Relaxed structures from a DFT study of interstitial Mo in GeSe2 (I-42d)

They can include metastable forms and reference structures, such as a clean host or a free molecule. Learned potentials proposed many of the starting structures, and made any amorphous part.

A periodic cell (Ge16MoSe32, charge +1, net moment 1 μB), relaxed in DD-RSH-CAM:
49
Lattice="-11.5864 0 0 0 -11.5864 0 -5.7932 -5.7932 9.6418" pbc="T T T"
Ge -0.114 -11.537 0.028
Ge -5.879 -11.369 0.12
Ge -11.488 -5.983 0.116
Se -4.147 -4.227 0.919
Se -1.687 -1.559 0.965
Se -10.209 -4.308 1.145
Se -7.122 -7.2 1.234
Se -7.178 -1.446 1.164
Se -10.251 -10.188 1.32
Se -4.355 -10.122 1.391
Se -1.411 -7.264 1.369
Ge -11.735 -2.919 2.291
Ge -5.651 -2.866 2.254
Ge -5.789 -8.643 2.533
Ge -11.579 -8.704 2.582
Se -7.156 -4.359 3.32
Se -10.191 -13.073 3.418
Se -4.299 -13.065 3.582
Se -13.081 -4.362 3.584
Se -7.269 -10.083 3.687
Se -13.006 -10.103 3.813
Se -10.129 -7.247 3.759
Se -4.398 -7.241 3.799
Ge -8.641 -2.926 4.494
Ge -2.898 -2.923 4.815
Ge -14.516 -8.685 4.96
Ge -8.665 -8.662 4.975
Se -7.252 -13.069 5.707
Se -10.029 -4.345 5.753
Se -13.055 -13.06 5.998
Se -4.346 -4.33 6.026
Se -4.336 -10.199 6.102
Se -13.11 -7.231 6.162
Se -9.91 -9.856 6.685
Se -7.356 -7.462 6.65
Ge -8.657 -11.861 7.16
Ge -8.684 -5.569 7.232
Ge -14.483 -11.673 7.263
Ge -14.512 -5.707 7.31
Se -6.994 -10.496 8.224
Se -10.438 -6.888 8.181
Se -10.13 -13.199 8.409
Se -13.02 -10.244 8.442
Se -13.146 -15.79 8.537
Se -7.279 -15.788 8.497
Se -15.821 -13.159 8.536
Se -15.947 -7.122 8.529
Mo -8.642 -8.674 8.663
Ge -11.481 -11.634 9.569

A periodic cell (Ge16MoSe32), relaxed in DD-RSH-CAM:
49
Lattice="-11.5864 0 0 0 -11.5864 0 -5.7932 -5.7932 9.6418" pbc="T T T"
Ge -0.145 -11.5 0.005
Ge -5.847 -11.413 0.098
Ge -11.527 -5.982 0.087
Se -4.066 -4.26 0.904
Se -1.727 -1.562 0.916
Se -10.236 -4.322 1.14
Se -7.109 -7.213 1.246
Se -7.149 -1.479 1.155
Se -10.261 -10.158 1.303
Se -4.357 -10.139 1.4
Se -1.42 -7.257 1.395
Ge -5.63 -2.927 2.242
Ge -11.748 -2.891 2.251
Ge -5.789 -8.663 2.544
Ge -11.569 -8.684 2.595
Se -10.192 -13.04 3.346
Se -7.2 -4.38 3.315
Se -4.329 -13.075 3.596
Se -13.078 -4.332 3.571
Se -7.275 -10.084 3.705
Se -12.978 -10.1 3.836
Se -4.391 -7.259 3.81
Se -10.115 -7.24 3.777
Ge -8.661 -2.901 4.45
Ge -2.899 -2.908 4.809
Ge -14.5 -8.691 4.977
Ge -8.669 -8.668 5.027
Se -7.261 -13.056 5.653
Se -10.069 -4.247 5.739
Se -13.054 -13.063 6.01
Se -4.327 -4.336 6.023
Se -4.322 -10.198 6.125
Se -13.098 -7.229 6.175
Se -9.938 -9.885 6.717
Se -7.397 -7.486 6.743
Ge -8.643 -11.883 7.178
Ge -8.716 -5.507 7.203
Ge -14.475 -11.681 7.291
Ge -14.501 -5.703 7.324
Se -6.988 -10.451 8.194
Se -10.383 -6.935 8.189
Se -7.247 -15.729 8.439
Se -10.161 -13.233 8.392
Se -13.124 -15.798 8.549
Se -13.014 -10.256 8.467
Se -15.952 -7.1 8.538
Se -15.809 -13.171 8.558
Mo -8.678 -8.698 8.679
Ge -11.449 -11.647 9.587

A periodic cell (Ge16MoSe32, charge -1, net moment 1 μB), relaxed in DD-RSH-CAM:
49
Lattice="-11.5864 0 0 0 -11.5864 0 -5.7932 -5.7932 9.6418" pbc="T T T"
Ge -11.52 -6.004 0.015
Ge -5.884 -11.442 0.111
Ge -11.611 -11.33 0.541
Se -4.165 -4.325 0.899
Se -1.941 -1.821 0.955
Se -10.274 -4.355 1.106
Se -9.833 -9.621 1.217
Se -7.201 -7.283 1.204
Se -7.2 -1.496 1.156
Se -4.417 -10.168 1.436
Se -1.331 -7.236 1.419
Ge -11.903 -3.022 2.193
Ge -5.686 -2.942 2.258
Ge -5.815 -8.629 2.549
Ge -11.344 -8.571 2.589
Se -10.325 -13.12 3.246
Se -7.276 -4.421 3.252
Se -4.373 -13.149 3.664
Se -12.867 -10.064 3.667
Se -4.321 -7.226 3.704
Se -13.049 -4.449 3.706
Se -7.221 -10.005 3.867
Se -10.132 -7.113 4.023
Ge -8.749 -2.933 4.379
Ge -14.401 -8.675 4.848
Ge -2.91 -2.99 4.84
Ge -8.668 -8.6 5.103
Se -7.3 -13.058 5.462
Se -10.033 -4.252 5.842
Se -13.065 -13.057 5.95
Se -4.267 -10.145 5.986
Se -13.1 -7.225 6.146
Se -4.358 -4.343 6.102
Se -10.004 -9.967 6.568
Se -7.362 -7.465 6.763
Ge -8.669 -11.968 7.089
Ge -14.474 -11.636 7.196
Ge -8.595 -5.408 7.333
Ge -14.573 -5.783 7.383
Se -7.012 -10.515 8.108
Se -10.341 -6.876 8.201
Se -10.169 -13.281 8.434
Se -15.812 -13.144 8.414
Se -13.005 -10.265 8.437
Se -13.089 -15.849 8.472
Se -7.151 -15.667 8.533
Mo -8.757 -8.806 8.611
Se -15.996 -7.001 8.724
Ge -11.511 -11.717 9.573

A periodic cell (Ge16MoSe32, charge -2), relaxed in DD-RSH-CAM with forces of up to 0.14 eV/Å left:
49
Lattice="-11.5864 0 0 0 -11.5864 0 -5.7932 -5.7932 9.6418" pbc="T T T"
Se -4.449 -4.201 0.831
Se -7.275 -7.31 1.028
Se -10.126 -10.174 1.067
Se -4.537 -10.394 1.242
Se -1.23 -7.189 1.156
Se -10.124 -4.27 1.237
Se -1.433 -1.454 1.215
Se -7.373 -1.432 1.36
Ge -5.89 -8.752 2.293
Ge -11.461 -8.686 2.318
Ge -5.801 -2.945 2.345
Ge -11.718 -3.021 2.443
Se -13.053 -10.059 3.393
Se -4.387 -7.279 3.364
Se -10.031 -7.147 3.383
Se -13.281 -4.323 3.531
Se -7.307 -4.286 3.646
Se -4.5 -13.16 3.704
Se -10.31 -13.137 3.651
Se -7.289 -10.041 3.677
Ge -2.932 -8.66 4.623
Ge -8.724 -8.511 4.784
Ge -8.728 -14.417 4.872
Ge -14.385 -14.3 5.088
Se -10.267 -10.034 5.653
Se -4.25 -10.235 5.765
Se -13.132 -7.239 5.864
Se -4.392 -4.464 5.867
Se -10.164 -4.389 5.974
Se -7.586 -12.776 6.095
Se -7.285 -7.214 6.099
Se -12.325 -12.145 6.735
Ge -14.612 -5.847 7.101
Ge -8.789 -5.817 7.239
Ge -14.382 -11.168 7.398
Ge -8.989 -11.643 7.786
Mo -11.107 -10.115 7.98
Se -13.057 -16.082 8.297
Se -15.795 -12.896 8.251
Se -7.13 -10.237 8.432
Se -15.956 -7.295 8.408
Se -7.32 -16.015 8.463
Se -10.153 -7.365 8.516
Se -13.362 -9.616 8.827
Se -9.613 -13.603 9.031
Ge -11.479 -12.248 9.152
Ge -17.199 -11.557 9.585
Ge -11.78 -5.962 9.621
Ge -5.814 -5.861 9.601

A periodic cell (Ge16MoSe32, charge -3, net moment 3 μB), relaxed in DD-RSH-CAM:
49
Lattice="-11.5864 0 0 0 -11.5864 0 -5.7932 -5.7932 9.6418" pbc="T T T"
Ge -5.845 -5.783 0.003
Ge -11.632 -5.784 0.398
Se -10.187 -10.136 0.845
Se -1.596 -1.599 0.899
Se -7.036 -1.547 1.003
Se -7.298 -7.243 1.128
Se -4.351 -4.407 1.186
Se -4.334 -10.08 1.319
Se -1.389 -7.428 1.537
Se -10.413 -4.2 1.652
Ge -5.73 -2.926 2.376
Ge -11.486 -9.063 2.466
Ge -5.824 -8.557 2.453
Ge -11.972 -2.617 2.732
Se -9.335 -12.56 3.029
Se -7.27 -10.228 3.316
Se -13.472 -4.36 3.501
Se -12.679 -10.732 3.569
Se -4.452 -13.042 3.71
Se -7.203 -4.248 3.656
Se -10.155 -7.592 3.772
Se -4.796 -7.032 3.852
Ge -2.887 -8.538 4.392
Ge -8.483 -14.066 4.596
Mo -11.24 -12.549 4.623
Ge -8.641 -9.051 4.823
Ge -3.116 -2.998 4.896
Se -10.398 -14.799 5.621
Se -4.323 -10.008 5.934
Se -13.135 -7.147 5.947
Se -10.095 -10.556 6.091
Se -13.277 -13.174 6.238
Se -7.029 -12.995 6.169
Se -7.356 -7.909 6.347
Se -4.445 -4.29 6.319
Ge -8.819 -5.887 6.623
Ge -14.633 -11.392 7.242
Ge -14.478 -5.828 7.274
Ge -8.584 -11.819 7.442
Se -7.299 -16.167 8.107
Se -12.947 -10.12 8.308
Se -10.08 -7.16 8.332
Se -15.933 -7.275 8.436
Se -13.03 -15.97 8.513
Se -10.153 -13.123 8.645
Se -15.896 -12.819 8.674
Se -7.342 -10.287 8.744
Ge -5.948 -5.872 9.487
Ge -11.424 -5.759 9.578

A periodic cell (Ge16MoSe32, charge -4), relaxed in DD-RSH-CAM:
49
Lattice="-11.5864 0 0 0 -11.5864 0 -5.7932 -5.7932 9.6418" pbc="T T T"
Se -4.519 -4.318 0.893
Se -7.276 -7.465 1.028
Se -1.405 -1.281 1.013
Se -4.605 -10.555 1.06
Se -10.146 -4.202 1.185
Se -9.976 -10.155 1.294
Se -1.172 -7.144 1.28
Se -7.457 -1.48 1.39
Ge -5.924 -8.959 2.275
Ge -5.878 -2.987 2.343
Ge -11.728 -2.849 2.318
Ge -11.368 -8.634 2.428
Se -4.426 -7.428 3.284
Se -13.012 -10.065 3.375
Se -13.298 -4.162 3.394
Se -10.024 -7.069 3.55
Se -10.267 -13.056 3.572
Se -4.569 -13.186 3.684
Se -7.342 -4.281 3.692
Se -7.348 -10 3.813
Ge -2.958 -8.737 4.593
Ge -8.821 -14.416 4.891
Ge -8.669 -8.347 5.021
Ge -14.429 -14.296 5.061
Se -4.318 -4.611 5.612
Se -10.218 -9.986 5.723
Se -4.287 -10.285 5.752
Se -13.125 -7.336 5.8
Se -10.13 -4.34 6.038
Se -7.644 -12.767 6.095
Se -7.288 -7.009 6.275
Se -12.335 -12.154 6.673
Ge -14.566 -5.881 7.008
Ge -14.394 -11.261 7.353
Ge -9.042 -11.673 7.805
Ge -8.723 -5.531 7.756
Mo -11.219 -10.211 7.991
Se -10.536 -7.707 8.146
Se -6.722 -15.6 8.214
Se -15.86 -12.927 8.249
Se -13.031 -16.184 8.258
Se -7.193 -10.238 8.47
Se -15.892 -7.186 8.451
Se -13.462 -9.707 8.813
Se -9.546 -13.64 9.119
Ge -11.404 -12.276 9.335
Ge -17.272 -17.174 9.548
Ge -11.826 -6.26 9.476
Ge -17.224 -11.54 9.594

A periodic cell (Ge16MoSe32, charge +4), relaxed in DD-RSH-CAM:
49
Lattice="-11.5864 0 0 0 -11.5864 0 -5.7932 -5.7932 9.6418" pbc="T T T"
Ge -5.758 -11.579 0.009
Ge -11.603 -0.149 0.096
Se -1.435 -6.946 0.944
Se -10.246 -10.136 1.184
Se -4.332 -10.113 1.171
Se -7.16 -7.138 1.193
Se -10.452 -4.385 1.235
Mo -1.045 -4.354 1.219
Se -4.255 -4.331 1.189
Se -7.153 -1.513 1.185
Se -1.429 -1.735 1.458
Ge -11.607 -8.548 2.29
Ge -5.759 -8.666 2.354
Ge -5.716 -2.889 2.409
Se -13.087 -9.96 3.435
Se -9.715 -13.055 3.454
Se -7.295 -10.047 3.503
Se -10.17 -7.101 3.458
Ge -11.976 -13.62 3.63
Se -4.369 -7.201 3.584
Se -4.292 -13.114 3.69
Se -7.059 -4.364 3.695
Se -12.793 -4.299 3.802
Ge -8.709 -8.562 4.653
Ge -2.923 -8.613 4.761
Ge -3.094 -3.133 4.888
Ge -8.521 -2.978 4.89
Se -13.033 -13.261 5.943
Se -4.258 -10.233 5.877
Se -10.213 -9.942 5.867
Se -7.282 -7.212 5.95
Se -7.229 -12.779 6.102
Se -13.091 -7.278 6.069
Se -10.029 -4.246 6.127
Se -4.442 -4.526 6.152
Ge -14.316 -11.465 7.127
Ge -8.874 -11.323 7.152
Ge -8.702 -5.864 7.254
Ge -14.513 -5.905 7.359
Se -10.094 -12.922 8.331
Se -7 -10.166 8.277
Se -12.872 -10.07 8.335
Ge -6.177 -12.434 8.416
Se -10.19 -7.258 8.401
Se -13.091 -16.003 8.495
Se -7.275 -16.11 8.583
Se -15.489 -12.985 8.554
Se -15.937 -7.375 8.579
Ge -11.519 -11.553 9.61

A periodic cell (Ge16MoSe32, charge -2, net moment 2 μB), relaxed in DD-RSH-CAM:
49
Lattice="-11.5864 0 0 0 -11.5864 0 -5.7932 -5.7932 9.6418" pbc="T T T"
Ge -5.99 -0.137 0.011
Se -4.491 -4.246 0.933
Se -7.272 -7.355 1.047
Se -10.127 -10.186 1.06
Se -1.192 -7.182 1.121
Se -10.135 -4.236 1.226
Se -1.458 -1.448 1.208
Se -4.523 -10.38 1.269
Se -7.376 -1.431 1.372
Ge -5.89 -8.77 2.345
Ge -11.441 -8.677 2.306
Ge -11.731 -2.997 2.443
Ge -5.806 -2.916 2.386
Se -13.108 -10.031 3.301
Se -9.95 -7.179 3.332
Se -4.414 -7.256 3.396
Se -13.268 -4.312 3.552
Se -7.303 -4.301 3.635
Se -10.307 -13.135 3.661
Se -4.501 -13.133 3.734
Se -7.262 -10.087 3.731
Ge -2.909 -8.629 4.604
Ge -8.742 -8.578 4.812
Ge -8.744 -14.452 4.853
Ge -14.384 -14.298 5.109
Se -10.52 -9.849 5.596
Se -4.197 -10.227 5.744
Se -13.114 -7.225 5.871
Se -4.397 -4.457 5.881
Se -7.551 -12.818 6.039
Se -10.185 -4.403 5.971
Se -7.311 -7.227 6.095
Se -12.306 -12.196 6.7
Ge -14.612 -5.853 7.099
Ge -8.793 -5.816 7.236
Ge -14.303 -11.148 7.345
Ge -8.952 -11.732 7.706
Mo -11.078 -10.165 8.011
Se -15.716 -12.834 8.248
Se -13.068 -16.082 8.306
Se -7.172 -10.255 8.417
Se -15.953 -7.296 8.413
Se -7.323 -16.017 8.459
Se -10.177 -7.327 8.523
Se -13.411 -9.604 8.817
Se -9.588 -13.633 9.029
Ge -11.44 -12.265 9.241
Ge -17.182 -11.529 9.56
Ge -5.821 -5.867 9.597

A periodic cell (Ge16MoSe32, charge -4, net moment 2 μB), relaxed in DD-RSH-CAM:
49
Lattice="-11.5864 0 0 0 -11.5864 0 -5.7932 -5.7932 9.6418" pbc="T T T"
Se -7.287 -7.468 1.03
Se -4.57 -4.368 1.02
Se -1.401 -1.278 1.012
Se -4.606 -10.537 1.097
Se -1.113 -7.129 1.225
Se -10.102 -4.162 1.155
Se -9.969 -10.174 1.286
Se -7.493 -1.494 1.444
Ge -5.937 -8.943 2.306
Ge -11.714 -2.856 2.298
Ge -11.345 -8.628 2.403
Ge -5.903 -2.978 2.413
Se -13.079 -10.018 3.255
Se -4.467 -7.394 3.322
Se -13.284 -4.185 3.353
Se -9.962 -7.078 3.49
Se -10.278 -13.084 3.607
Se -4.562 -13.169 3.704
Se -7.349 -4.313 3.735
Se -7.341 -10.024 3.828
Ge -2.939 -8.698 4.569
Ge -8.845 -14.46 4.915
Ge -14.381 -14.301 5.024
Ge -8.724 -8.411 5.021
Se -10.442 -9.883 5.615
Se -4.302 -4.573 5.625
Se -4.209 -10.309 5.709
Se -13.104 -7.311 5.788
Se -7.604 -12.812 6.055
Se -10.159 -4.358 6.09
Se -7.367 -7.087 6.327
Se -12.288 -12.232 6.674
Ge -14.567 -5.883 7.002
Ge -14.3 -11.24 7.31
Ge -8.972 -11.748 7.763
Ge -8.748 -5.556 7.801
Mo -11.126 -10.209 8.033
Se -6.736 -15.605 8.196
Se -15.781 -12.89 8.215
Se -10.643 -7.645 8.174
Se -13.074 -16.178 8.297
Se -15.904 -7.188 8.433
Se -7.183 -10.259 8.452
Se -13.486 -9.628 8.731
Se -9.526 -13.636 9.153
Ge -11.39 -12.268 9.384
Ge -17.274 -17.171 9.533
Ge -17.161 -11.518 9.563
Ge -11.876 -6.217 9.557

A periodic cell (Ge16MoSe32, charge -3, net moment 1 μB), relaxed in DD-RSH-CAM with forces of up to 0.12 eV/Å left:
49
Lattice="-11.5864 0 0 0 -11.5864 0 -5.7932 -5.7932 9.6418" pbc="T T T"
Ge -5.766 -5.779 0.074
Ge -11.655 -5.535 0.339
Se -10.356 -10.11 0.846
Se -1.676 -1.542 0.924
Se -6.999 -1.602 1.097
Se -4.282 -10.181 1.166
Se -7.168 -7.259 1.244
Se -4.276 -4.468 1.331
Se -1.45 -7.112 1.378
Se -10.416 -3.996 1.624
Ge -11.814 -8.983 2.369
Ge -5.708 -8.729 2.418
Ge -5.671 -2.959 2.47
Ge -12.016 -2.519 2.773
Se -9.423 -12.457 3.044
Se -7.276 -10.288 3.266
Se -12.912 -10.975 3.563
Se -10.253 -7.602 3.609
Se -13.425 -4.344 3.582
Se -4.298 -7.37 3.689
Se -7.222 -4.214 3.706
Se -4.393 -13.049 3.778
Ge -8.517 -13.98 4.573
Mo -11.362 -12.442 4.651
Ge -8.703 -9.007 4.656
Ge -14.239 -8.868 4.706
Ge -3.066 -14.582 4.99
Se -10.45 -14.731 5.546
Se -10.11 -10.466 6.043
Se -7.336 -7.74 6.011
Se -13.085 -7.173 6.017
Se -4.272 -10.104 6.067
Se -7.053 -12.96 6.169
Se -13.207 -13.235 6.391
Se -4.446 -4.301 6.352
Ge -8.932 -5.887 6.555
Ge -14.519 -5.867 7.315
Ge -8.575 -11.696 7.394
Ge -14.555 -11.481 7.39
Se -7.363 -16.222 8.023
Se -10.079 -7.3 8.261
Se -12.93 -10.121 8.431
Se -15.976 -7.317 8.448
Se -13.028 -16.071 8.563
Se -10.111 -13.051 8.593
Se -7.332 -10.086 8.572
Se -15.921 -12.759 8.811
Ge -6.008 -5.88 9.448
Ge -11.402 -5.908 9.535

A periodic cell (Ge16MoSe32, charge -2, net moment 2 μB), relaxed in HSE06:
49
Lattice="-11.5864 0 0 0 -11.5864 0 -5.7932 -5.7932 9.6418" pbc="T T T"
Ge -5.995 -0.144 0.009
Se -4.49 -4.246 0.931
Se -10.109 -10.19 1.053
Se -7.275 -7.35 1.052
Se -1.184 -7.183 1.113
Se -10.113 -4.228 1.23
Se -1.454 -1.452 1.209
Se -4.53 -10.379 1.268
Se -7.394 -1.433 1.371
Ge -11.438 -8.685 2.297
Ge -5.893 -8.767 2.352
Ge -11.732 -3.008 2.442
Ge -5.803 -2.905 2.384
Se -13.119 -10.022 3.302
Se -9.956 -7.185 3.343
Se -4.415 -7.249 3.401
Se -10.306 -13.128 3.643
Se -13.273 -4.319 3.552
Se -7.301 -4.297 3.629
Se -4.498 -13.13 3.741
Se -7.266 -10.083 3.739
Ge -2.916 -8.622 4.618
Ge -8.747 -14.451 4.843
Ge -8.741 -8.574 4.832
Ge -14.379 -14.299 5.112
Se -10.538 -9.843 5.596
Se -4.207 -10.23 5.749
Se -13.106 -7.223 5.881
Se -4.402 -4.45 5.88
Se -7.544 -12.825 6.036
Se -10.182 -4.401 5.966
Se -7.291 -7.222 6.101
Se -12.317 -12.194 6.7
Ge -14.617 -5.848 7.099
Ge -8.79 -5.815 7.234
Ge -14.319 -11.157 7.355
Ge -8.957 -11.732 7.696
Mo -11.073 -10.168 8.011
Se -15.734 -12.857 8.246
Se -13.073 -16.073 8.312
Se -7.312 -16.012 8.45
Se -7.171 -10.261 8.408
Se -15.95 -7.303 8.415
Se -10.179 -7.332 8.516
Se -13.397 -9.604 8.808
Se -9.582 -13.639 9.023
Ge -11.434 -12.268 9.247
Ge -17.172 -11.519 9.563
Ge -5.817 -5.866 9.596

A periodic cell (Ge16MoSe32, charge -4, net moment 2 μB), relaxed in HSE06:
49
Lattice="-11.5864 0 0 0 -11.5864 0 -5.7932 -5.7932 9.6418" pbc="T T T"
Se -7.291 -7.465 1.038
Se -4.572 -4.361 1.021
Se -1.397 -1.28 1.01
Se -4.607 -10.548 1.1
Se -1.109 -7.135 1.22
Se -10.092 -4.165 1.163
Se -9.965 -10.176 1.272
Se -7.499 -1.494 1.456
Ge -5.941 -8.947 2.312
Ge -11.716 -2.863 2.299
Ge -11.342 -8.632 2.401
Ge -5.9 -2.973 2.43
Se -13.082 -10.025 3.254
Se -4.467 -7.39 3.323
Se -13.289 -4.19 3.35
Se -9.97 -7.072 3.497
Se -10.288 -13.073 3.605
Se -4.555 -13.156 3.714
Se -7.353 -4.32 3.738
Se -7.342 -10.033 3.837
Ge -2.941 -8.697 4.57
Ge -8.851 -14.461 4.908
Ge -14.37 -14.298 5.023
Ge -8.718 -8.406 5.026
Se -10.449 -9.878 5.612
Se -4.303 -4.563 5.624
Se -4.216 -10.31 5.711
Se -13.098 -7.308 5.785
Se -7.601 -12.817 6.054
Se -10.166 -4.348 6.096
Se -7.352 -7.078 6.321
Se -12.288 -12.232 6.67
Ge -14.566 -5.878 6.996
Ge -14.307 -11.251 7.312
Ge -8.976 -11.749 7.763
Ge -8.743 -5.551 7.794
Mo -11.113 -10.212 8.036
Se -6.741 -15.594 8.189
Se -15.796 -12.907 8.21
Se -10.629 -7.648 8.176
Se -13.068 -16.173 8.294
Se -7.182 -10.257 8.449
Se -15.904 -7.193 8.425
Se -13.477 -9.631 8.725
Se -9.529 -13.643 9.149
Ge -11.391 -12.267 9.392
Ge -17.278 -17.169 9.52
Ge -17.157 -11.515 9.562
Ge -11.882 -6.224 9.559

A periodic cell (Ge16MoSe32, charge -1, net moment 1 μB), relaxed in r2SCAN+rVV10:
49
Lattice="-11.5864 0 0 0 -11.5864 0 -5.7932 -5.7932 9.6418" pbc="T T T"
Ge -11.555 -5.841 0.023
Ge -5.831 -6.136 0.106
Se -7.124 -1.69 0.463
Se -4.48 -4.166 0.64
Se -10.096 -10.141 1.134
Se -1.416 -1.391 1.116
Se -1.407 -7.276 1.242
Se -10.182 -4.309 1.211
Se -4.387 -10.028 1.427
Se -7.196 -7.299 1.645
Ge -5.836 -2.838 2.181
Ge -11.56 -8.781 2.391
Ge -11.669 -2.881 2.367
Ge -5.701 -8.674 2.821
Se -4.388 -12.911 3.302
Se -10.176 -13.006 3.518
Se -13.026 -10.234 3.528
Se -13.222 -4.317 3.486
Se -7.271 -4.275 3.456
Se -10.124 -7.344 3.604
Se -7.18 -10.207 3.901
Se -4.177 -7.234 3.995
Ge -3.097 -2.812 4.644
Ge -8.706 -2.849 4.696
Ge -14.186 -8.762 5.023
Ge -8.797 -8.775 4.971
Se -13.083 -13.019 5.758
Se -10.131 -4.334 5.851
Se -7.33 -13.007 5.989
Se -4.586 -3.885 6.041
Se -4.239 -10.144 6.096
Se -7.287 -7.305 6.069
Se -12.522 -7.564 6.32
Se -10.361 -10.16 6.371
Ge -14.467 -5.597 6.763
Ge -14.536 -11.804 7.148
Ge -8.633 -5.662 7.118
Ge -8.776 -11.71 7.361
Mo -11.536 -8.776 8.217
Se -15.907 -7.058 8.179
Se -13.113 -15.681 8.312
Se -7.205 -15.849 8.388
Se -7.241 -10.243 8.436
Se -10.12 -13.299 8.496
Se -15.982 -13.153 8.473
Se -13.289 -10.493 8.714
Se -9.894 -6.933 8.704
Ge -5.723 -5.777 9.508
Ge -11.654 -16.999 9.557
